How well do first-principles methods describe C12H10Hg (P21/c)?

Volume
- calculated, r2SCAN+rVV10: 9.89 Å³/atom
- lab: 10.42 Å³/atom (120 K, diffraction)